Simulation summary

Mg$_2$AsI (space group R3m), pressurized to 2 GPa
functional: DFT (LDA)
V/N: 28.3 Å³/atom

NiAs-type palladium antimonide, pressurized to 2 GPa
functional: DFT-PBE
V/N: 21.1 Å³/atom
expt.: PdSb (P63/mmc) at ambient pressure: volume 20.10 Å³/atom (diffraction)

L12 LuAl$_3$
functional: DFT-PBE
incompressibility: 80 GPa

ordered CsCl$_{0.5}$Br$_{0.5}$ (space group R$\bar{3}$m)
functional: TPSS
V/N: 48.0 Å³/atom

ScAl$_2$ (space group Fd$\bar{3}$m), same cell size and shape as YAl$_2$
functional: PET-OMAD-S (machine-learned potential)
shear modulus (VRH average): 43.89 GPa
E$_{VRH}$: 104.5 GPa
single-crystal elastic constant C11: 121.0 GPa
single-crystal elastic constant C12: 23.75 GPa
single-crystal elastic constant C44: 40.98 GPa
Poisson's ratio (Hill): 0.190

ZnSiAsSb (space group R3m), +1% biaxial strain in the (0001) plane
functional: SevenNet-l3i5 (machine-learned potential)
V/N: 25.4 Å³/atom

TlO$_4$Cl (space group F$\bar{4}$3m)
functional: DFT (LDA)
conduction-band effective mass: 0.75 m_0

Ba$_2$LaTaO$_6$ (space group C2/m), (001)-plane biaxial strain: +2%
functional: DFT-PBEsol
length of lattice vector a: 10.69 Å
cell parameter along the b axis: 6.182 Å
cell length c: 6.114 Å
density ρ: 7.040 g/cm^3
average nearest-neighbor distance: 2.175 Å
minimum first-shell distance around O: 2.007 Å